Calculated properties

Formula, Symmetry, Case, Method, Remark, Theoretical band gap [eV], experiment
HfZr3S8, R-3m, "sheet, 2 layers", HSE06+D3, -, 1.87, -
tetragonal Sn3Ge2Si, No. 119, -, HSEsol, -, 0.25, -
trigonal Sc3Pd2Cu(10-10) surface, No. 164, 11.9 Å film, DFT-HSE06, -, 0.00, -
hexagonal YScCSe(11-20) surface, No. 186, 5.4 Å film, DFT-HSE06, -, 1.08, -
pyrite-type zinc peroxide, -, -, DFT-HSE06, -, 4.46, "ZnO2 (Pa-3): band gap 4.5 eV (nanostructure, optical measurement)"
tetragonal Ta2Co2Al(100) surface, No. 127, 13.6 Å film, DFT (LDA), -, 0.00, -
cubic Pd2AuZn(110) surface, No. 225, 6.6 Å film, DFT-PBEsol, -, 0.00, -
Mg2Cd3Se2Te3, I-4m2, "(100) surface, 8.9 Å film", r²SCAN+D4, -, 2.04, -
Hf2CSi, P63/mmc, -, DFT-HSE06, -, 0.00, -
beta-bismuth ferrite(100) surface, No. 62, 8.3 Å film, DFT-r2SCAN, not the ground state, 0.58, -
Ti4VMo, Amm2, -, DFT-HSE06, -, 0.00, -
monoclinic Ta4V4GaGe3, No. 10, -, r²SCAN+SOC, -, 0.00, -
RaAg2SiSe4, I222, "(001) surface, 8.4 Å film", DFT-PBEsol, -, 1.46, -
orthorhombic Zr2TiGeO8(100) surface, No. 65, 9.9 Å film, r²SCAN+D3(BJ), -, 1.54, -
rhombohedral BaPd2Ge(11-20) surface, No. 166, 4.4 Å film, DFT-r2SCAN, -, 0.00, -
monoclinic Zr3TiCo2Ni2Ge4, No. 6, -, DFT-HSE06, -, 0.00, -
trigonal BaRhTeO6(11-20) surface, No. 149, 5.2 Å film, HISS, -, 3.01, -
monoclinic Pd6Au5Ag(001) surface, No. 10, 20.6 Å film, optPBE-vdW, -, 0.00, -
hexagonal Y3NiCu2Al3(10-10) surface, No. 189, 6.0 Å film, DFT-PBEsol, -, 0.00, -
orthorhombic FrCuO(100) surface, No. 63, 15.2 Å film, DFT-HSE06, -, 1.64, -
rhombohedral LaPu2B6C3, No. 166, -, DFT-PBEsol, not the ground state, 0.00, -
trigonal HfNiAuAl, No. 164, -, TM, -, 0.00, -
rhombohedral Sc2In2S(11-20) surface, No. 166, 7.0 Å film, DFT (LDA), -, 0.00, -
tetragonal Ti4Nb4Ir(100) surface, No. 139, 9.6 Å film, PBEsol+DMFT, -, 0.00, -